How well do first-principles methods describe FeNbF6 (P-1)?

Volume: lab: 14.52 Å³/atom (diffraction); 14.43 Å³/atom (diffraction) | calculated: r2SCAN meta-GGA 14.38 Å³/atom; r2SCAN+U 14.27 Å³/atom